| compound | symmetry | system | measured | functional | volume per atom [Å^3/atom] |
|---|---|---|---|---|---|
| Al4As3Sb | Pmm2 | - | - | PET-OMat-S (machine-learned potential) | 25.1 |
| SnZrSr2O6 | Fm-3m | - | - | GGA-PBEsol | 13.7 |
| Ca2In3As3 | P4mm | - | - | SevenNet-l3i5 (machine-learned potential) | 25.9 |
| YGe2SbTe5 | P3m1 | - | - | rev-vdW-DF2 | 30.3 |
| B2 AuMg | Pm-3m | - | volume 17.48 Å³/atom (diffraction) | PW91 | 18.1 |
| Ti4CAs | I-4m2 | - | - | GGA-PBE | 16.8 |
| Hf3CN2 | I4/mmm | - | - | GGA-PBEsol | 11.6 |
| Sn5Si7 | P3m1 | +1.6% biaxial strain in the (10-10) plane | - | PET-OMAD-S (machine-learned potential) | 26.0 |
| PtGe3Se2Te2 | C2/m | - | - | MACE-MPA-0 (machine-learned potential) | 23.4 |
| Zr3O | R32 | - | Zr3O (R-3c): volume 17.83 Å³/atom (diffraction) | DFT-LDA | 17.0 |
| h-BN | P6_3/mmc | - | volume 9.04 Å³/atom (diffraction) | DFT-LDA | 8.7 |
| AgYO2 | P6_3/mmc | - | - | r²SCAN | 16.5 |